compound  space group  case  theory  volume [Å³ per atom]  experiment
trigonal gallium aluminum arsenide (Ga2AlAs3)  P3m1, no. 156  -  GFN1-xTB (tight binding)  23  -
ZrSe2  Fm-3m  -  vdW-DF-cx  24  -
monoclinic HfTa3Si2Ge2  Pm, no. 6  -  DFT-PBE  17  -
Ti7C3N4  I4mm  +3% biaxial strain in the (001) plane  GFN1-xTB (tight binding)  10  -
WGeSiO6  P2  -  SevenNet-0 (machine-learned potential)  18  -
Cu3Ti-type Cu3Sn  -  +2.4% biaxial strain in the (001) plane  SevenNet-l3i5 (machine-learned potential)  15  unstrained Cu3Sn (Pmmn): volume 14.05 Å³/atom (diffraction)
orthorhombic lead tin titanium oxide (Pb3SnTi2O9)  Cmmm, no. 65  -  MACE-MPA-0 (machine-learned potential)  13  -
orthorhombic calcium tin antimonide (Ca2SnSb)  Amm2, no. 38  -  DFT-PBEsol  29  -
hexagonal titanium molybdenum nitride (TiMoN2)  P-6, no. 174  +2% uniaxial strain along [11-20]  PET-OMat-S (machine-learned potential)  11  -
trigonal NbSnS2Se2  P3m1, no. 156  +1.6% biaxial strain in the (0001) plane  rev-vdW-DF2  23  -
monoclinic TiSn3S4Se4  C2/m, no. 12  -  DFT (r2SCAN)  25  -
cubic ordered Mg0.75Cd0.25O  Pm-3m, no. 221  -  PET-OMAD-S (machine-learned potential)  11  -
tetragonal Mn-Au-In compound Mn2AuIn  P4/mmm, no. 123  -  MACE-MPA-0 (machine-learned potential)  17  -
tetragonal lutetium scandium aluminum nitride (LuSc2AlN4)  I-4m2, no. 119  -  PET-MAD-S 1.6 (machine-learned potential)  11  -
NbAs2  C2/m  +1% uniaxial strain along [100]  PET-OMat-S+D3(BJ) (machine-learned potential)  18  unstrained NbAs2 (C2/m): volume 18.01 Å³/atom (295 K, diffraction)
rhombohedral WSTe  R3m, no. 160  -  optB88-vdW  22  -
tetragonal gallium aluminum phosphide (Ga2AlP3)  I-4m2, no. 119  -  DFT-PBE  21  -
tetragonal Fe-Co-Ni compound Fe8Co7Ni  P4/mmm, no. 123  -  DFT-PBE  12  -
tetragonal ordered Ba0.5Sr0.5F2  P4/mmm, no. 123  -  DFT-PBEsol  18  -
NiAgCu2  R3m  +1% uniaxial strain along [0001]  EAM (force field)  13  -
zinc-blende CoN  -  -2.4% uniaxial strain along [111]  DFT (LDA)  9  -
NbCo2  Fd-3m  -  DFT-PBEsol  12  volume 12.95 Å³/atom (diffraction)
tetragonal barium zirconium tin oxide (Ba2ZrSnO6)  P4/mmm, no. 123  +2.4% biaxial strain in the (110) plane  MACE-MPA-0+D3(BJ) (machine-learned potential)  15  -
monoclinic Ti-Ni-Al compound Ti3Ni3Al2  Pm, no. 6  +1% biaxial strain in the (001) plane  MEAM (force field)  14  -